r2SCAN predicts that ordered Sr0.25Ca0.75Si2 (#21) (-1.2% [010] uniaxial strain) has a computed band gap of 0.0 eV.

LDA predicts that SnPtSe4 (#12) (+2.4% (100) biaxial strain, out-of-plane dimension fixed) has a computed band gap of 0.0 eV.

In the lab, unstrained SrSnO3 (Pnma) shows a band gap of 3.93 eV. GW (G0W0@PBE) gives cubic SrSnO3 (#221) (+2% [001] uniaxial strain) a computed band gap of 2.2 eV.

rev-vdW-DF2 predicts that CsKGe2Br6 (#6) (-3% [100] uniaxial strain) has a computed band gap of 3.0 eV.

Experimentally, unstrained LiGaO2 (Pna21) has a band gap of 5.2 eV. GW (G0W0@PBE) predicts that α-LiGaO2 (-1.5% [0001] uniaxial strain) has a computed band gap of 6.1 eV.

r2SCAN gives MgCdHg3ZnTe6 (#1) (+1.2% [010] uniaxial strain) a computed band gap of 0.5 eV.

GW (G0W0@PBE) gives ordered In0.5Al1.5O3 (#148) a computed band gap of 6.1 eV.

When unstrained OsSi (cubic FeSi type, P213) is measured, the band gap is 0.34 eV (300 K). GW (G0W0@PBE) predicts that FeSi-type OsSi (P213) (-1% biaxial strain in the (111) plane) has a computed band gap of 0.8 eV.

Measurements on NaTaO3 (perovskite, Pnma) at ambient pressure find a band gap of 4.0 eV (approximate). PBE gives cubic NaTaO3 (16 GPa) a computed band gap of 2.6 eV.

In experiments on unstrained SiC (phase not stated), the band gap is 3.26 eV. HSE06@PBE predicts that SiC (#156) (+1% [0001] uniaxial strain) has a computed band gap of 2.7 eV.

As measured, Ba0.5Sr0.5TiO3 (alloy, Pm-3m) has an optical gap of 3.05 eV (film, spin-coated at 5500 rpm on Si(100), annealed 850 C, reflectance Tauc plot). GW (G0W0@PBE) predicts that BaSrTi2O6 (R3m) (+2% biaxial strain in the (0001) plane, other dimensions held) has a computed band gap of 3.8 eV.

PBE0@PBE predicts that antifluorite K2O (+0.8% [111] uniaxial strain) has a computed band gap of 4.1 eV.

PBE+D3(BJ) predicts that SrPbSn2O6 (#121) (+2% [001] uniaxial strain) has a computed band gap of 1.3 eV.

HSE06@PBE predicts that Al2SnWO8 (#8) (sheared by +3.38% between the [100] and [010] axes) has a computed band gap of 3.8 eV.

rSCAN gives ZrTiGe2Si2 (F222) (+1.5% biaxial strain in the (001) plane) a computed band gap of 0.0 eV.

When Y2O3 (Ia-3) is measured, the band gap is 5.6 eV (approximate value). GLLB-SC predicts that Y2O3 (#167) has a computed band gap of 8.1 eV.

PBE+D3(BJ) gives SiP2O7 (#176) (under biaxial strain of -1.5% in the (0001) plane) a computed band gap of 6.2 eV.

PBEsol predicts that HgO2 (#205) has a computed band gap of 0.0 eV.

Experimentally, unstrained BaTiO3 (P4mm) has a band gap of 3.25 eV. GW (G0W0@PBE) predicts that tetragonal BaTiO3 (P4mm) (+2.4% uniaxial strain along [110], other dimensions held) has a computed band gap of 3.2 eV.

Experiment gives NaBiO3 (R-3) at ambient pressure a band gap of 2.6 eV. HSE06@PBE predicts that ilmenite NaBiO3 (6 GPa) has a computed band gap of 2.6 eV.

revTPSS gives ZrTaCSi (#160) a computed band gap of 0.0 eV.

PBE0 gives KLaTi2O6 (#38) (fixed KLaZr2O6 cell) a computed band gap of 4.5 eV.

PBE gives Sn2Ge3Se3Te2 (#160) (-1.2% [010] uniaxial strain) a computed band gap of 0.4 eV.

TPSS gives Ge3Sb4 (#176) a computed band gap of 0.0 eV.